Q: What does DFT-HSE06 give for tetragonal cobalt zirconium germanide Co$_{2}$ZrGe$_{2}$ [#139] ((110) biaxial strain, ε = +1.6%)?
A: The lowest optical phonon at the zone centre (negative if imaginary) is 133.3 cm⁻¹.

Q: What does PET-OMAD-S (machine-learned potential) give for tetragonal ordered Hf$_{1.5}$Ti$_{0.5}$Rh [#99] ((001) biaxial strain, ε = -2.25%)?
A: The lowest optical phonon at the zone centre (negative if imaginary) is 67.11 cm⁻¹.

Task: estimate the DFT-r2SCAN result for monoclinic ordered Sr$_{0.75}$Ca$_{1.25}$As [#5] (shear strain of +2.25% between the [010] and [001] directions).
Answer: energy relative to the unstrained cell 0.610 meV/atom and shear stress 0.459 GPa

Task: estimate the B1WC result for Mg3HgTe4 [P-43m] (at 4 GPa).
Answer: computed smallest direct gap 2.201 eV

Q: What does DFT (LDA) give for β-cobalt aluminide ((111) biaxial strain, ε = +1%) (remark: without LO-TO splitting)?
A: The highest zone-center phonon is 356 cm-1.

Q: What does DFT (LDA) give for MgScNi [I4mm]?
A: The formation energy is -0.27 eV/atom.

Q: What does DFT-PBEsol give for tetragonal Ta-Pd compound TaPd [#129] (+1.6% axial strain in the [100] direction)?
A: The volume is 16.1 Å³/atom.

Task: estimate the DFT-PBEsol result for YCo [Cmcm] (on the lattice of YGe).
Answer: lowest optical phonon at the zone centre (negative if imaginary) 91.28 cm⁻¹

Q: What does MACE-MPA-0+D3(BJ) (machine-learned potential) give for orthorhombic YAuOS [#67]?
A: The formation energy is -2.05 eV/atom.

Q: What does DFT (LDA) give for HfAu2 [I4/mmm]?
A: The bulk modulus is 193 GPa.

Task: estimate the DFT-r2SCAN result for monoclinic Sb$_{2}$SO$_{6}$ [#15] (ε$_{biax}$ = -2.25% in the (010) plane, all other strains zero).
Answer: computed band gap 3.54 eV

Task: estimate the MACE-MPA-0 (machine-learned potential) result for orthorhombic ordered SrRu$_{2}$SiAs$_{0.5}$P$_{0.5}$ [#38] (-2% axial strain in the [010] direction) (remark: without LO-TO splitting).
Answer: highest zone-center phonon 363 cm-1

In experiments on unstrained Fe0.5Pd0.5 (alloy, Fm-3m), the saturation moment per atom is 1.586 μB.
Task: estimate the DFT-r2SCAN result for tetragonal FePd (iron palladium) [#141] ((001) biaxial strain, ε = +0.5%).
Answer: magnetic moment 1.76 μB/atom

Task: estimate the DFT-r2SCAN result for orthorhombic Hf-Ir-Pt-Au compound HfIrPtAu [#47].
Answer: formation energy -0.77 eV/atom

Task: estimate the MACE-MPA-0 (machine-learned potential) result for Ti3MoIr2 [Cmmm] (+1% biaxial strain in the (001) plane).
Answer: volume 15.3 Å³/atom

Task: estimate the SG4 result for ZrNiGe half-Heusler (ε$_{biax}$ = +3% in the (001) plane, all other strains zero).
Answer: computed smallest direct gap 0.916 eV